Simulation summary

## NiNpSi2 in Cmcm
r²SCAN results
largest atom-resolved magnetic moment: 3.58 Bohr magnetons
saturation magnetization: 0.00 T
unsigned degree of spin polarisation at E_F: 0.0 %
E(lowest non-FM order) − E(FM): -9 meV per magnetic atom
experimental value: NiNpSi2 (phase not stated): saturation moment per atom 0.268 μB (5 K, magnetization)

## TlRhF3 in Pm-3m
r²SCAN results
largest atom-resolved magnetic moment: 0.81 Bohr magnetons
saturation magnetization: 0.15 T
unsigned degree of spin polarisation at E_F: 100 %
E(lowest non-FM order) − E(FM): 66 meV per magnetic atom

## Os2U2C in Pmmm
r²SCAN results
largest atom-resolved magnetic moment: 1.46 Bohr magnetons
saturation magnetization: 0.00 T
unsigned degree of spin polarisation at E_F: 0.0 %
E(lowest non-FM order) − E(FM): -52 meV per magnetic atom

## CuRu2Tb2Si in C2/m
r²SCAN results
remark: 4f moments left out; the magnetic order is undecided
largest atom-resolved magnetic moment: 0.23 Bohr magnetons
saturation magnetization: 0.05 T
unsigned degree of spin polarisation at E_F: 10 %
E(lowest non-FM order) − E(FM): 0.0 meV per magnetic atom

## RhCo3S8 in R-3
r²SCAN results
largest atom-resolved magnetic moment: 1.31 Bohr magnetons
saturation magnetization: 0.27 T
unsigned degree of spin polarisation at E_F: 100 %
E(lowest non-FM order) − E(FM): 74 meV per magnetic atom

## Cu2LiO2 in Pnma
r²SCAN results
largest atom-resolved magnetic moment: 0.62 Bohr magnetons
saturation magnetization: 0.00 T
E(lowest non-FM order) − E(FM): -2 meV per magnetic atom
experimental value: ordered moment 0.85 μB (orthorhombic, for Cu, NMR and neutron diffraction)

## Cs2CdCrCl6 in P42/mnm
GGA-PBE results
largest atom-resolved magnetic moment: 3.33 Bohr magnetons
saturation magnetization: 0.16 T
E(lowest non-FM order) − E(FM): 9 meV per magnetic atom

## Ti2CrH6 in Fm-3m
r²SCAN results
largest atom-resolved magnetic moment: 0.63 Bohr magnetons
saturation magnetization: 0.29 T
unsigned degree of spin polarisation at E_F: 40 %